Calculated properties

[SevenNet-0 (machine-learned potential)] ordered AgTa0.5Nb0.5O3 (P4/mmm, no. 123): lowest zone-center optical phonon frequency (negative if imaginary) = -140.8 1/cm
[GGA-PBE] HfSn3O8 (P2/m): formation energy from the elements = -2.09 eV per atom
[GGA-PBEsol] fluorite TiO2 (Fm-3m): G_Hill = 86.69 GPa, E_VRH = 234.8 GPa, C11 = 627.1 GPa, C12 = 88.92 GPa, C44 = 30.59 GPa; vs measured: TiO2 (P42/mnm): shear modulus 111.6 GPa (Hill average of measured elastic constants); TiO2 (rutile, P42/mnm): Young's modulus 293 GPa
[PBE0] SnPb2SeTe2 (P-3m1, no. 164), [11-20] axis strained uniaxially by -1.2%: calculated direct band gap = 1.041 eV
[GGA-PBE] Zr2Ti3N5 (Immm): electronic density of states near the Fermi level (within about 0.2 eV) = 0.388 states/eV per atom
[PET-OMat-S (machine-learned potential)] C15 ScAl2: lowest zone-center optical phonon frequency (negative if imaginary) = 165.6 1/cm
[GGA-PBE] cesium manganese arsenide Cs2MnAs2 (Cmcm, no. 63): formation energy from the elements = -0.32 eV per atom
[PBE+D3(BJ)] SnPtS4 (P2/m), at 1 GPa: lowest zone-center optical phonon frequency (negative if imaginary) = 101.9 1/cm
[PET-MAD-S 1.6+D3(BJ) (machine-learned potential)] ordered Hg0.5Mg0.25Zn0.25S (P3m1, no. 156), P3m1 ordering, 30% unlike pairs: formation energy from the elements = -0.80 eV per atom
[rev-vdW-DF2] SbB7N8 (Amm2, no. 38) (remark: doubtful): electronic density of states near the Fermi level (within about 0.4 eV) = 0.186 states/eV per atom
[r²SCAN] wurtzite SiC, under biaxial strain of +1% in the (0001) plane: strain energy = 3.591 meV per atom, mean in-plane stress σ∥ (positive = tensile) = 6.026 GPa
[WC] ReSSe, 2D slab: DOS at the Fermi level = 0.483 states/eV per atom
[MACE-MPA-0 (machine-learned potential)] ordered Hf0.5Ti0.5Se2 (P2_1/m, no. 11): lowest zone-center optical phonon frequency (negative if imaginary) = 42.66 1/cm
[GGA-PBEsol] RuFe2Pt (P4/mmm): volume = 12.8 Å³/atom
[LDA] GeSe, 2D slab, in-plane εxx = εyy = -0.5%: strain energy = 0.458 meV per atom, mean in-plane stress (σxx + σyy)/2 (negative in compression) = -0.249 N/m
[r²SCAN] tetragonal TlSe (I4/mcm): volume = 29.2 Å³/atom; vs measured: volume 28.02 Å³/atom (diffraction)